r²SCAN predicts that Ag2BaF6Zn in P21/c, no. 14 has a theoretical band gap of 2.44 eV.
HSE gives Ir2MgSi2 in I4/mmm, no. 139 a theoretical band gap of 0.00 eV.
HSE gives Br5CeLa in P21/m, no. 11 a theoretical band gap of 0.86 eV.
HSE predicts that Br2InRb in P4/mmm, no. 123 has a theoretical band gap of 2.30 eV.
HSE gives palladium(II) fluoride in P3121, no. 152 a theoretical band gap of 2.83 eV.
HSE predicts that KNaThBr6 in P-31c has a theoretical band gap of 5.68 eV.
HSE gives strontium ferrate(IV) in P21/m, no. 11 a theoretical band gap of 1.52 eV. Experimentally, SrFeO3 (Pm-3m) has a band gap of 0.0 eV (film, ellipsometry).
HSE predicts that 4H-cadmium bromide has a theoretical band gap of 4.06 eV. Measurements on CdBr2 (R-3m) find a band gap of 4.47 eV.
HSE gives As2F14H2Zn in P-1, no. 2 a theoretical band gap of 7.49 eV.
GW (G₀W₀@r²SCAN) gives BeCdTe2 in I-42d, no. 122 a theoretical band gap of 3.05 eV.
HSE predicts that RaFeO2Br in Cmcm has a theoretical band gap of 1.74 eV.
HSE predicts that Br6NbRb2 in I4/mmm, no. 139 has a theoretical band gap of 1.45 eV.